DFT results

ZnCdGe₄O₁₀ (No. 38) ((001)-plane biaxial strain: -0.8%) was studied in DFT (LDA) (remark: doubtful), where its direction-averaged hole mass m_h (harmonic mean) equals 1.287 m₀. MoWS₂Se₂ (No. 156) ((0001)-plane biaxial strain: -1.2%) was studied in TASK, where its computed direct band gap equals 1.762 eV. Measurements on MoWS2Se2 (alloy, P63/mmc) find an optical gap of 1.74 eV (nanostructure, UV-Vis absorbance). Within TPSS, Cu₂Ca₃O₄Cl₂ (No. 139) ((001) plane strained biaxially by +1%, remaining dimensions unchanged) (remark: doubtful) is found to have an average DOS within approximately ±0.4 eV of the Fermi level of 0.151 states/eV per atom. Within DFT-r2SCAN, Sn₂GeSi₂ (No. 44) is found to have an a-axis length of 4.152 Å, a lattice parameter b of 4.206 Å, a lattice parameter c of 29.91 Å, a density of 4.657 g cm⁻³, a ⟨d_NN⟩ of 2.510 Å and a shortest Sn nearest-neighbour distance of 2.585 Å. Hf3SnO8 (P-1) was studied in HSE06@PBE, where its computed bandgap energy equals 5.69 eV. Ga₃Sc₄BN₈ (No. 6) (under 3 GPa) was studied in DFT-HSE06, where its computed direct band gap equals 3.416 eV. TiHfPb₂O₆ (No. 99) was studied in SevenNet-l3i5 (machine-learned potential), where its lowest optical-branch frequency at the BZ center (negative for an imaginary mode) equals 39.62 cm⁻¹. GaScO₃ (No. 161) was studied in DFT-PBE (remark: doubtful), where its electron band mass equals 0.47 m₀. Within PET-OMAD-S (machine-learned potential), CSi13 (R3) is found to have a formation energy of 0.04 eV atom⁻¹. Ni₃CoO₆ (No. 6) was studied in DFT-r2SCAN, where its net spin moment equals 0.30 μB per atom. Within PBEsol+D3, CuGaCl4 (Cmmm) (at 4 GPa) (remark: doubtful) is found to have an electron band mass of 0.48 m₀. An ultrathin sheet of In₂SeS (biaxial strain ε_∥ = -1.2%) was studied in DFT-PBEsol, where its ⟨d_NN⟩ equals 2.569 Å, its thickness t measured between outermost atomic centres equals 5.299 Å, its shortest In nearest-neighbour distance equals 2.525 Å and its longest In bond length in the first coordination shell equals 2.773 Å. Ru3Co4Ni (Amm2) was studied in SevenNet-l3i5 (machine-learned potential), where its bulk modulus B equals 224 GPa. Within DFT (LDA), Cs2Mg3N2S (P6/mmm) is found to have a formation energy of -0.42 eV atom⁻¹. Within DFT-PBEsol, Pt3NiCu8 (Pmmm) (+0.75% uniaxial strain along [100]) is found to have a computed bandgap energy of 0.00 eV. Within DFT (LDA), cubic SrF2 (Fm-3m) is found to have a mean atomic volume of 15.1 Å³/atom. Measurements on SrF2 (Fm-3m) find a volume of 16.26 Å³/atom (diffraction).